Computed values

[PBE0@PBE] Sn2Ge2SeTe3 (Pm), +1% biaxial strain in the (001) plane: calculated smallest direct gap = 1.541 eV
[PBEsol] InSbTe3, two-dimensional crystal, +2% biaxial strain in its plane (remark: doubtful): electron affinity = 4.66 eV
[PBE+SOC] CoTiNi2Ge4 (Pm), +3% biaxial strain in the (100) plane: calculated band gap = 0.00 eV
[PBE+U] Gd2Fe15Co2 (R-3m): net moment = 1.27 μB/atom
[vdW-DF2] SnMgS2 (P-6m2): volume = 33.1 Å³/atom
[r²SCAN] arsenic triselenide (As2Se3), two-dimensional crystal (remark: doubtful: it relaxed to a cell whose proportions differ from the given one's by over 8%): electron affinity = 3.60 eV
[PBE] SrTiRu6Si4 (P6/mmm) (remark: doubtful: it includes the strain energy of another functional's geometry): energy of formation = -0.31 eV/atom
[PBEsol] In2GaAl2P5 (R3m), -0.5% biaxial strain in the (10-10) plane: mean electron mass = 0.14 m_e
[r²SCAN] YNi2Ge2 (I4/mmm) (remark: without LO-TO splitting): top optical phonon = 259 cm-1
[LDA (VWN)] α-mercuric iodide (P42/nmc), -1.2% biaxial strain in the (001) plane: calculated band gap = 0.90 eV; vs observed: unstrained HgI2 (red tetragonal, P42/nmc): band gap = 2.1 eV (300 K)
[PBEsol] germanium monosulfide (GeS) (R3m), -3% biaxial strain in the (0001) plane: volume = 18.6 Å³/atom; vs observed: unstrained GeS (Pnma): volume = 20.48 Å³/atom (diffraction)
[HSE06@PBE] SnWO5 (Pmc21): calculated band gap = 3.35 eV
[PBEsol] wüstite (iron(II) oxide), +0.5% biaxial strain in the (001) plane: calculated band gap = 0.00 eV
[PBEsol] PdCu2O4 (I41/a): energy of formation = -0.49 eV/atom
[r²SCAN] K2In2Fe2O7 (P-31m): net moment = 0.00 μB/atom
[LDA] PbSiC2 (P-6m2): energy of formation = 1.57 eV/atom